DFT results

Pt3Hg3In2 (Pm) was studied in PET-OMat-S (machine-learned potential), where its V/N equals 21.4 Å³/atom.

Within PET-OMAD-S (machine-learned potential), ZrMoP2 (Imm2) is found to have a V/N of 15.9 Å³/atom.

InGaB2N4 (P3m1) was studied in PBE, where its V/N equals 9.7 Å³/atom.

ordered In0.8Ga0.2P (Cm) was studied in LDA, where its V/N equals 23.7 Å³/atom.

Within MACE-MPA-0+D3(BJ) (machine-learned potential), Ga5ScN6 (R3) is found to have a V/N of 11.7 Å³/atom.

Within PBE, cadmium metasilicate (CdSiO3) (C2/m) (at 6 GPa) is found to have a V/N of 10.6 Å³/atom. In experiments on CdSiO3 (P21/c) at ambient pressure, the volume is 12.62 Å³/atom (293 K, diffraction).

Within rev-vdW-DF2, nickel hexathiohypodiphosphate (NiPS3) (C2/m) is found to have a V/N of 18.1 Å³/atom.

Within MACE-MPA-0 (machine-learned potential), ordered Si0.5Ge0.5O2 (P21/c) is found to have a V/N of 8.9 Å³/atom.